First-principles data

InAl4N5 (Imm2), neutral Al interstitial, 50-atom cell by HSE06 -> calculated widest gap near the Fermi level 2.168 eV, calculated gap between filled and empty levels 0.000 eV [measured: Al0.8In0.2N (alloy, P63mc): band gap = 4.44 eV (film, in the basal plane, 300 K, spectroscopic ellipsometry)]
Ag3Cu2 (I4/mmm) by r2SCAN (remark: doubtful) -> density of states within about 0.4 eV of the Fermi level 0.238 states/eV per atom
clinopyroxene MgGeO3 (C2/c), B substituting for Ge, 1 in 8 by MACE-MPA-0 (machine-learned potential) -> substitution energy -0.08 eV
RbK2SbBr6 (R3), substitutional chlorine on the bromine site (site 2 of 2), substituted fraction x = 1/18 by r2SCAN -> substitution energy -0.26 eV
D022 NbAl3, substitutional cobalt on the niobium site, substituted fraction x = 1/9 by r2SCAN -> density of states within about 0.4 eV of the Fermi level 0.201 states/eV per atom
Ta6Nb5 (C2/m), (001) face, 6.2 Å thick by r2SCAN -> surface energy 2.80 J/m²
FeZn (P4/mmm), (110) face, 7.1 Å thick by LDA -> work function 4.49 eV
FeIr3Zn2 (Cmmm) by r2SCAN -> net magnetic moment 0.72 μB per atom
ZrIr2Zn (Fm-3m), neutral antisite zinc on the iridium sublattice, 32-atom supercell by HISS -> density of states within about 0.4 eV of the Fermi level 0.139 states/eV per atom
Ta4Ru2NiPdSn4 (I-4) by r2SCAN -> hole mass (harmonic mean over directions) 0.549 m_e, shear modulus (Hill average) 75.26 GPa, Young's modulus (Hill average) 197.0 GPa, energy of mixing from Ta2RuNiSn2 and Ta2RuPdSn2 in the I-42d structure 2.756 meV/atom, Poisson's ratio (Hill average) 0.308, longitudinal speed of sound in a polycrystal 4.906 km/s
W5Ag (Cmmm) by EAM (force field) -> lowest optical phonon at the zone centre (negative if imaginary) 114.6 cm⁻¹
ZrRu3C (Pm-3m), Mo substituting for Zr, 1 in 8 by r2SCAN-L (remark: doubtful: it includes the strain energy of another functional's geometry) -> substitution energy 2.86 eV
NiSe2 (P-3m1), sheet, 3 layers by HSE06+D3(BJ) -> calculated band gap 0.00 eV
In3AlN3As (Pm), neutral antisite indium on the arsenic sublattice, 32-atom supercell by r2SCAN -> density of states within about 0.4 eV of the Fermi level 0.069 states/eV per atom
TiZr2TaSe8 (P2/m) by vdW-DF2 -> formation energy -1.14 eV per atom
Y3FeAg (P21/m), (010) face, 3.8 Å thick by HSE06 -> work function 2.92 eV